- KH2I [P21/m]: r2SCAN+D3(BJ) (remark: doubtful) volume 28.0 Å³/atom
- Li3 Te2 [No. 164]: PBEsol volume 22.5 Å³/atom
- S2 Zr1 [No. 186], uniaxial strain ∥ [0001]: +3.6%: rev-vdW-DF2 volume 23.6 Å³/atom
- Ba1 Cl2 N6 Sr1 [No. 6]: PBEsol volume 17.6 Å³/atom
- Au1 Nb1 Pd1 [No. 67]: HISS volume 16.6 Å³/atom
- Bi1 Cd2 O6 Y1 [No. 146]: r2SCAN+rVV10 volume 13.8 Å³/atom
- Al3 Ga5 N8 [No. 160]: HSE06 volume 11.0 Å³/atom
- Al4 Rh5 W1 [No. 123]: r2SCAN volume 13.4 Å³/atom
- Cu1 Fr1 S1 [No. 63]: r2SCAN+rVV10 volume 34.0 Å³/atom
- pyrochlore Sc2Si2O7: AM05 volume 9.1 Å³/atom; vs measured: Sc2Si2O7 (C2/m): volume 11.47 Å³/atom (diffraction)
- Au1 C2 Si1 Ta4 [No. 187]: HISS volume 14.1 Å³/atom
- VReAs [P4/nmm]: optPBE-vdW volume 16.2 Å³/atom